DFT results

When tetragonal NaLiMnBr$_{4}$ [#82] is calculated with HSE06, the theoretical band gap is 4.9 eV. When a Hf-for-Zr substitution (Hf$_{\mathrm{Zr}}$) in cubic Zr$_{6}$PtIn [#200] (1-in-24 replacement) is calculated with PBEsol, the density of states within about 0.4 eV of the Fermi energy is 1.026 states/eV per atom. We ran PET-OMat-S (machine-learned potential) on a neutral N interstitial in Mn2CoGe [P4/mmm] (32-atom cell, from the pure elements) and found that its formation energy is -0.6 eV. We ran HSEsol on a Pd-for-Cu substitution (Pd$_{\mathrm{Cu}}$) (site 2 of 2) in tetragonal Cu$_{3}$In [#139] (1-in-24 replacement) and found that its density of states within about 0.4 eV of the Fermi energy is 0.221 states/eV per atom. When the (11$\bar{2}$0) facet of trigonal BaIrGaO$_{6}$ [#149] (slab thickness = 5.2 Å) is calculated with r²SCAN, the ionization potential is 6.1 eV. We ran HISS on rhombohedral CoO$_{8}$Cl$_{2}$ [#148] (remark: doubtful: differences from other cells or methods may come from unequal k-meshes, smearings or other settings) and found that its hole effective mass m$_{h}$* harmonically averaged over directions is 4.362 m_0. We ran HSE06 on a (11-20) film of Ca2LaAg2Ge2 (about 11 Å thick (on the ordered crystal's own axes), with Au for the outermost Ag) and found that its work function Φ is 3.3 eV. We ran PBEsol+D3 on P substituting for Se (10-fold site) in Sr2Bi2O2Se3 [C2/m] (1 in 9) and found that its theoretical max. energy gap near E$_{F}$ is 1.008 eV and its theoretical energy gap between occupied and unoccupied states is 0.000 eV. We ran r²SCAN on a neutral Ir-on-Ru antisite in RuIr3 [Pm-3m] (32-atom cell, Ru-rich) (remark: doubtful) and found that its formation energy is 0.3 eV. When a (110) film of LaYInGa (about 8 Å thick, with Sn for the outermost In) is calculated with r²SCAN, the work function Φ is 3.8 eV. As measured, CrN (Fm-3m) has an ordered moment of 2.4 μB (for Cr, in the orthorhombic phase below the Néel point, by neutron diffraction). When rock-salt CrN [#225] is calculated with LDA (remark: not the ground state), the density of states within about 0.4 eV of the Fermi energy is 1.044 states/eV per atom, the spin polarization around the Fermi energy is 30.52 % and the maximum local spin moment is 1.215 μB. We ran r²SCAN on monoclinic TiCoSi [#12] and found that its volumetric mass density is 5.239 g/cm³, its mean distance to the closest neighbouring atom is 2.374 Å and its average bond length from Ti to its 10 closest atoms is 2.680 Å. We ran MS-B86bl on a two-dimensional (2D) nanosheet of monoclinic TlAu$_{3}$O$_{6}$ [#12] (1-layer-thick film) and found that its ionization potential is 6.4 eV. We ran HSE06 on a neutral C-site vacancy (V$_{\mathrm{C}}$) in hexagonal Ta$_{3}$GaC$_{2}$ [#194] (48-atom cell, μ$_{i}$ = μ$_{i}$(pure element)) (remark: doubtful: it includes the strain energy of another functional's geometry) and found that its formation energy is 2.0 eV. When the (001) facet of tetragonal ScTiSi [#129] (slab thickness = 14.3 Å) is calculated with WC, the theoretical band gap is 0.0 eV. In the lab, Co0.5Ni0.5 (alloy, fcc, Fm-3m) shows a saturation moment per atom of 1.173 μB (298 K). We ran r²SCAN+rVV10 on CoNi [R-3m] and found that its magnetization M is 1.3 μB/atom. We ran SCAN on a neutral native Pb interstitial (Pb$_{\mathrm{i}}$) in orthorhombic Pb$_{4}$CdS$_{5}$ [#71] (30-atom cell, μ$_{i}$ = μ$_{i}$(pure element)) (remark: doubtful: it includes the strain energy of another functional's geometry) and found that its formation energy is 2.0 eV. When Ga substituting for Si in Ti3C2Si [P63/mmc] (1 in 8) is calculated with HSE06 (remark: doubtful: it includes the strain energy of another functional's geometry), the ΔE$_{sub}$ is 0.0 eV. We ran TM on Sc4AgZn [P4/mmm] (remark: doubtful: it includes the strain energy of another functional's geometry) and found that its formation energy is -0.2 eV per atom. When a Cl-for-S substitution (Cl$_{\mathrm{S}}$) (6-fold site) in hexagonal Ta$_{3}$S$_{4}$ [#176] (1-in-16 replacement) is calculated with PBEsol, the ΔE$_{sub}$ is 1.7 eV. We ran r²SCAN on a Bi-for-Se substitution (Bi$_{\mathrm{Se}}$) (next to 5 Ag and 1 Te) in tetragonal Ag$_{4}$TeSe$_{5}$ [#87] (1-in-15 replacement) and found that its length of lattice vector a is 8.929 Å, its lattice constant c is 5.630 Å, its doped-site bond distance d$_{avg}$, averaged over the 6 nearest neighbours is 2.959 Å and its relative change in volume per atom is 2.710 %. We ran HSE06 on an As-for-N substitution (As$_{\mathrm{N}}$) (6-fold site) in orthorhombic Mg$_{5}$ZnN$_{4}$ [#59] (1-in-16 replacement) and found that its theoretical max. energy gap near E$_{F}$ is 1.528 eV and its theoretical energy gap between occupied and unoccupied states is 1.528 eV. When a (10-10) film of Ni6Zn2Ge (about 12 Å thick (on the ordered crystal's own axes), with Au for the outermost Ni) is calculated with PBEsol, the work function Φ is 5.2 eV. When the (100) surface of HfTi2Ga2 [P4/mbm] (14.4 Å film) is calculated with rev-vdW-DF2 (remark: doubtful: it includes the strain energy of another functional's geometry), the surface energy per unit area is 2.2 J/m^2.